Calculated properties

According to PW91, GeS [P6_3mc, #186] has a calculated minimum direct energy gap of 1.618 eV. Experimentally, GeS (Pnma) has a smallest direct gap of 1.6 eV (single crystal, room-temperature absorption).
According to HSEsol, NaAg3Li4S4 [P-43m] (+2% biaxial strain in the (001) plane, other dimensions held) has a calculated minimum direct energy gap of 1.916 eV.
According to HSE06@PBE, MoWO6 [P2_1, #4] ((001) plane strained biaxially by -3%) has a calculated minimum direct energy gap of 3.240 eV.
At the HSE06@PBE level, Cs2LiInCl6 [P4/mmm] (+3.6% uniaxial strain along [110]) shows a calculated minimum direct energy gap of 2.397 eV.
According to r²SCANh, Bi4AsO4I [C2/m, #12] (+1.5% [001] uniaxial strain, lateral dimensions fixed) has a calculated minimum direct energy gap of 1.060 eV.
At the HSEsol level, Bi2ZnGeO6 [R3, #146] (in the ZnBi2SnO6 lattice) shows a calculated minimum direct energy gap of 4.503 eV.
According to PBE, Sc2InAlN4 [R-3m] (+1% uniaxial strain along [0001]) has a calculated minimum direct energy gap of 2.052 eV.
According to PBE0@PBE, WMo2S6 [P3m1] (+2% uniaxial strain along [11-20], other dimensions held) has a calculated minimum direct energy gap of 2.667 eV.